First-principles data

diindium monoxide (Pn-3m, #224) was studied in r2SCAN, where its lowest zone-center optical phonon frequency (negative if imaginary) equals -84.77 1/cm.

SnSi2 (I-4m2, #119) (-0.75% biaxial strain parallel to (001)) was studied in PBEsol, where its theoretical VBM–CBM gap equals 0.18 eV.

A sheet of Sb2SeTe2 (+1.5% uniaxial strain along a shortest lattice vector, other dimensions held) was studied in r2SCAN+D3(BJ), where its theoretical lowest direct bandgap equals 0.929 eV.

CrFeO3 (R-3, #148) (uniaxial [0001] strain of -1.2%) was studied in PBE, where its mean atomic volume equals 10.0 Å3/atom.

Within MACE-MPA-0+D3(BJ) (machine-learned potential), CdHgSe2 (Pmn21) (remark: without LO-TO splitting) is found to have a maximum zone-center phonon frequency (no LO-TO splitting) of 176 1/cm.

La3InN (Pm-3m, #221) (using the Gd3InN cell parameters) was studied in PBE, where its average nearest-neighbor distance equals 2.645 Å and its La-site bond length averaged over the 2 nearest neighbours equals 2.443 Å.

Sb2Sc2Se3Te3 (Pm, #6) was studied in PBE+D3(BJ), where its average distance from the Sc site to its first coordination shell equals 2.833 Å.

hexagonal gallium monophosphide was studied in PBE, where its theoretical lowest direct bandgap equals 1.390 eV. In experiments on GaP (P63mc), the band gap is 2.19 eV (nanostructure, film, 10 K, photoluminescence excitation).